{"formula": "CaMgCu2Al2", "sg": "P-3m1, no. 164", "xc": "SevenNet-0 (machine-learned potential)", "Voigt–Reuss–Hill shear modulus [GPa]": 25.56, "modulus of elasticity (Hill average) [GPa]": 67.53, "C11 [GPa]": 120.5, "C12 [GPa]": 62.33, "C13 [GPa]": 37.98, "C33 [GPa]": 75.32}
{"formula": "germanium (Ge)", "sg": "P4_32_12, no. 96", "xc": "vdW-DF-cx", "Voigt–Reuss–Hill shear modulus [GPa]": 48.29, "modulus of elasticity (Hill average) [GPa]": 115.3, "C11 [GPa]": 154.1, "C12 [GPa]": 25.51, "C13 [GPa]": 31.85, "experimental value": "Ge (Fd-3m): shear modulus = 55.3 GPa, Young's modulus = 131.6 GPa (isotropic aggregate from single-crystal elastic data)"}
{"formula": "Ca2CoAu3", "sg": "C2/m, no. 12", "xc": "PET-OMat-S (machine-learned potential)", "Voigt–Reuss–Hill shear modulus [GPa]": 19.85, "modulus of elasticity (Hill average) [GPa]": 54.61, "Γ-point frequency of the computational cell's topmost phonon branch [cm⁻¹]": 211.3, "Poisson's ratio (Voigt–Reuss–Hill average)": 0.375, "speed of sound (longitudinal, polycrystalline) [km/s]": 3.145, "transverse wave speed cT in a polycrystalline solid [km/s]": 1.405}
{"formula": "InAl2NP2", "sg": "P3m1", "xc": "PET-OMat-S (machine-learned potential)", "Voigt–Reuss–Hill shear modulus [GPa]": 30.77, "modulus of elasticity (Hill average) [GPa]": 82.22, "C11 [GPa]": 109.6, "C12 [GPa]": 66.10, "C13 [GPa]": 54.66, "C33 [GPa]": 198.1}
{"formula": "Ba4Hf3TiO12", "sg": "Amm2", "xc": "SevenNet-l3i5 (machine-learned potential)", "Voigt–Reuss–Hill shear modulus [GPa]": 90.99, "modulus of elasticity (Hill average) [GPa]": 225.8, "Poisson's ratio (Voigt–Reuss–Hill average)": 0.241, "speed of sound (longitudinal, polycrystalline) [km/s]": 5.942, "transverse wave speed cT in a polycrystalline solid [km/s]": 3.472, "ΘD (elastic) [K]": 469.4}
{"formula": "SrCaSe4", "sg": "C2/m, no. 12", "xc": "MACE-MPA-0 (machine-learned potential)", "Voigt–Reuss–Hill shear modulus [GPa]": 9.52, "modulus of elasticity (Hill average) [GPa]": 25.92, "Poisson's ratio (Voigt–Reuss–Hill average)": 0.362, "speed of sound (longitudinal, polycrystalline) [km/s]": 3.248, "transverse wave speed cT in a polycrystalline solid [km/s]": 1.510, "ΘD (elastic) [K]": 164.0}
{"formula": "Sr2Zr3O8", "sg": "C2/m", "xc": "rigid-ion Morse (force field)", "Voigt–Reuss–Hill shear modulus [GPa]": 39.69, "modulus of elasticity (Hill average) [GPa]": 105.1, "Poisson's ratio (Voigt–Reuss–Hill average)": 0.324, "speed of sound (longitudinal, polycrystalline) [km/s]": 5.733, "transverse wave speed cT in a polycrystalline solid [km/s]": 2.927, "ΘD (elastic) [K]": 388.2}
{"formula": "NbSi4C5", "sg": "R3m, no. 160", "xc": "MACE-MPA-0 (machine-learned potential)", "Voigt–Reuss–Hill shear modulus [GPa]": 103.2, "modulus of elasticity (Hill average) [GPa]": 263.2, "C11 [GPa]": 360.2, "C12 [GPa]": 124.7, "C13 [GPa]": 105.0, "C33 [GPa]": 364.8}
{"formula": "XeBr4", "sg": "I4/m, no. 87", "case": "at 4 GPa", "xc": "r2SCAN+D3(BJ)", "Voigt–Reuss–Hill shear modulus [GPa]": 10.27, "modulus of elasticity (Hill average) [GPa]": 26.77, "C11 [GPa]": 52.08, "C12 [GPa]": 8.67, "C13 [GPa]": 7.21}
{"formula": "AuZn2Pd", "sg": "P4/mmm, no. 123", "xc": "PET-MAD-S 1.6 (machine-learned potential)", "remark": "doubtful: it relaxed to a cell whose proportions differ from the given one's by over 8%", "Voigt–Reuss–Hill shear modulus [GPa]": 21.25, "modulus of elasticity (Hill average) [GPa]": 60.28, "C11 [GPa]": 128.2, "C12 [GPa]": 127.6, "C13 [GPa]": 107.0, "C33 [GPa]": 164.5}
{"formula": "HfRuGe", "sg": "P-6m2, no. 187", "case": "on the lattice of NbRuGe", "xc": "PET-OMAD-S (machine-learned potential)", "Voigt–Reuss–Hill shear modulus [GPa]": 68.35, "modulus of elasticity (Hill average) [GPa]": 186.8, "C11 [GPa]": 371.1, "C12 [GPa]": 225.4, "C13 [GPa]": 146.7, "C33 [GPa]": 341.2}
{"formula": "BeCdHgSe3", "sg": "P3m1", "xc": "PBEsol", "Voigt–Reuss–Hill shear modulus [GPa]": 17.97, "modulus of elasticity (Hill average) [GPa]": 48.67, "C11 [GPa]": 73.82, "C12 [GPa]": 40.59, "C13 [GPa]": 42.25}
{"formula": "Sc2Ni3Cu3", "sg": "R32, no. 155", "xc": "MACE-MPA-0 (machine-learned potential)", "Voigt–Reuss–Hill shear modulus [GPa]": 27.12, "modulus of elasticity (Hill average) [GPa]": 75.61, "C11 [GPa]": 158.5, "C12 [GPa]": 94.83, "C13 [GPa]": 93.23, "C33 [GPa]": 195.5}
{"formula": "CuPdSn6", "sg": "R-3, no. 148", "xc": "SevenNet-l3i5 (machine-learned potential)", "Voigt–Reuss–Hill shear modulus [GPa]": 5.83, "modulus of elasticity (Hill average) [GPa]": 16.85, "C11 [GPa]": 66.76, "C12 [GPa]": 55.41, "C13 [GPa]": 46.54, "C33 [GPa]": 51.38}
{"formula": "Ba5Se4Te", "sg": "I4/m", "xc": "PBEsol", "Voigt–Reuss–Hill shear modulus [GPa]": 21.49, "modulus of elasticity (Hill average) [GPa]": 54.29, "C11 [GPa]": 80.89, "C12 [GPa]": 21.61, "C13 [GPa]": 12.45}
{"formula": "AgAlPbTe4", "sg": "I-4, no. 82", "xc": "MACE-MPA-0 (machine-learned potential)", "Voigt–Reuss–Hill shear modulus [GPa]": 6.65, "modulus of elasticity (Hill average) [GPa]": 18.00, "C11 [GPa]": 23.62, "C12 [GPa]": 17.79, "C13 [GPa]": 17.73, "C33 [GPa]": 31.59}
{"formula": "Zr2CoGe2", "sg": "C2/m", "xc": "MACE-MPA-0 (machine-learned potential)", "Voigt–Reuss–Hill shear modulus [GPa]": 79.66, "modulus of elasticity (Hill average) [GPa]": 201.1, "Poisson's ratio (Voigt–Reuss–Hill average)": 0.263, "speed of sound (longitudinal, polycrystalline) [km/s]": 5.728, "transverse wave speed cT in a polycrystalline solid [km/s]": 3.250, "ΘD (elastic) [K]": 418.2}
{"formula": "YAgAl", "sg": "P-62m, no. 189", "xc": "PET-OMat-S (machine-learned potential)", "Voigt–Reuss–Hill shear modulus [GPa]": 34.08, "modulus of elasticity (Hill average) [GPa]": 88.90, "energy difference ΔE with respect to the Imm2 phase [meV atom⁻¹]": 23.81, "Poisson's ratio (Voigt–Reuss–Hill average)": 0.304, "speed of sound (longitudinal, polycrystalline) [km/s]": 4.582, "transverse wave speed cT in a polycrystalline solid [km/s]": 2.431}
{"formula": "MnPd5Ni6", "sg": "Pmm2, no. 25", "xc": "MACE-MPA-0 (machine-learned potential)", "Voigt–Reuss–Hill shear modulus [GPa]": 48.74, "modulus of elasticity (Hill average) [GPa]": 133.1, "Poisson's ratio (Voigt–Reuss–Hill average)": 0.365, "speed of sound (longitudinal, polycrystalline) [km/s]": 4.824, "transverse wave speed cT in a polycrystalline solid [km/s]": 2.221, "ΘD (elastic) [K]": 315.6}
{"formula": "CaZn2Ga", "sg": "R-3m, no. 166", "case": "on the lattice of CaCu2Ga", "xc": "PET-OMAD-S (machine-learned potential)", "Voigt–Reuss–Hill shear modulus [GPa]": 36.20, "modulus of elasticity (Hill average) [GPa]": 91.84, "C11 [GPa]": 152.2, "C12 [GPa]": 47.73, "C13 [GPa]": 31.93, "C33 [GPa]": 91.10}
{"formula": "MoIr3Pt2", "sg": "C2/m", "xc": "MACE-MPA-0 (machine-learned potential)", "Voigt–Reuss–Hill shear modulus [GPa]": 150.9, "modulus of elasticity (Hill average) [GPa]": 392.3, "Poisson's ratio (Voigt–Reuss–Hill average)": 0.299, "speed of sound (longitudinal, polycrystalline) [km/s]": 5.168, "transverse wave speed cT in a polycrystalline solid [km/s]": 2.765, "ΘD (elastic) [K]": 373.7}
{"formula": "LiScTaCoCu2Al3", "sg": "Pm", "xc": "PET-OMat-S (machine-learned potential)", "Voigt–Reuss–Hill shear modulus [GPa]": 43.14, "modulus of elasticity (Hill average) [GPa]": 113.4, "Poisson's ratio (Voigt–Reuss–Hill average)": 0.314, "speed of sound (longitudinal, polycrystalline) [km/s]": 5.132, "transverse wave speed cT in a polycrystalline solid [km/s]": 2.670, "ΘD (elastic) [K]": 358.8}
{"formula": "HfPt8", "sg": "I4/mmm, no. 139", "xc": "GFN1-xTB (tight binding)", "Voigt–Reuss–Hill shear modulus [GPa]": 18.94, "modulus of elasticity (Hill average) [GPa]": 54.54, "C11 [GPa]": 197.6, "C12 [GPa]": 127.6, "C13 [GPa]": 136.5, "C33 [GPa]": 171.8}
{"formula": "InAl5As3Bi3", "sg": "P3m1, no. 156", "case": "on the lattice of InAl5As3Sb3", "xc": "MACE-MPA-0 (machine-learned potential)", "Voigt–Reuss–Hill shear modulus [GPa]": 18.12, "modulus of elasticity (Hill average) [GPa]": 49.89, "C11 [GPa]": 92.02, "C12 [GPa]": 51.39, "C13 [GPa]": 53.29, "C33 [GPa]": 109.0}
{"formula": "AgCu4NiSn2", "sg": "Pmm2", "xc": "MACE-MPA-0 (machine-learned potential)", "Voigt–Reuss–Hill shear modulus [GPa]": 31.77, "modulus of elasticity (Hill average) [GPa]": 86.20, "Poisson's ratio (Voigt–Reuss–Hill average)": 0.356, "speed of sound (longitudinal, polycrystalline) [km/s]": 3.954, "transverse wave speed cT in a polycrystalline solid [km/s]": 1.867, "ΘD (elastic) [K]": 253.7}
{"formula": "germanium diselenide (GeSe2)", "sg": "P4_12_12, no. 92", "xc": "r2SCAN+rVV10", "Voigt–Reuss–Hill shear modulus [GPa]": 15.53, "modulus of elasticity (Hill average) [GPa]": 38.63, "C11 [GPa]": 60.93, "C12 [GPa]": 2.24, "C13 [GPa]": 19.39, "experimental value": "GeSe2 (amorphous): shear modulus = 11 GPa, Young's modulus = 27.5 GPa"}
{"formula": "Ni5CuAl4", "sg": "P4/mmm, no. 123", "xc": "PBEsol", "Voigt–Reuss–Hill shear modulus [GPa]": 59.56, "modulus of elasticity (Hill average) [GPa]": 160.7, "C11 [GPa]": 196.4, "C12 [GPa]": 177.8, "C13 [GPa]": 154.2, "C33 [GPa]": 234.3}
{"formula": "Hf4AuZnC2", "sg": "P-6m2, no. 187", "xc": "MACE-MPA-0 (machine-learned potential)", "Voigt–Reuss–Hill shear modulus [GPa]": 61.68, "modulus of elasticity (Hill average) [GPa]": 156.9, "C11 [GPa]": 225.4, "C12 [GPa]": 81.25, "C13 [GPa]": 68.14, "C33 [GPa]": 161.8}
{"formula": "Pb4Cu4TeSSe4", "sg": "P-1, no. 2", "xc": "MACE-MPA-0 (machine-learned potential)", "Voigt–Reuss–Hill shear modulus [GPa]": 14.34, "modulus of elasticity (Hill average) [GPa]": 38.18, "Poisson's ratio (Voigt–Reuss–Hill average)": 0.331, "speed of sound (longitudinal, polycrystalline) [km/s]": 2.740, "transverse wave speed cT in a polycrystalline solid [km/s]": 1.378, "ΘD (elastic) [K]": 158.5}
{"formula": "C7H8N4Se", "sg": "P2_1, no. 4", "xc": "r2SCAN+D3(BJ)", "Voigt–Reuss–Hill shear modulus [GPa]": 5.18, "modulus of elasticity (Hill average) [GPa]": 13.38, "Poisson's ratio (Voigt–Reuss–Hill average)": 0.292}
{"formula": "In2B4PSb5", "sg": "Cm", "xc": "PET-OMat-S (machine-learned potential)", "Voigt–Reuss–Hill shear modulus [GPa]": 37.57, "modulus of elasticity (Hill average) [GPa]": 95.01, "Poisson's ratio (Voigt–Reuss–Hill average)": 0.265, "theoretical Vickers hardness (Hv, empirical model) [GPa]": 5.672, "speed of sound (longitudinal, polycrystalline) [km/s]": 4.520, "transverse wave speed cT in a polycrystalline solid [km/s]": 2.557}
{"formula": "Ta2CrFe", "sg": "Pm-3m, no. 221", "xc": "MACE-MPA-0 (machine-learned potential)", "Voigt–Reuss–Hill shear modulus [GPa]": 107.7, "modulus of elasticity (Hill average) [GPa]": 282.1, "Γ-point frequency of the computational cell's topmost phonon branch [cm⁻¹]": 301.0, "ΔE relative to the Fm-3m configuration [meV atom⁻¹]": -9.409, "Poisson's ratio (Voigt–Reuss–Hill average)": 0.310, "speed of sound (longitudinal, polycrystalline) [km/s]": 5.404}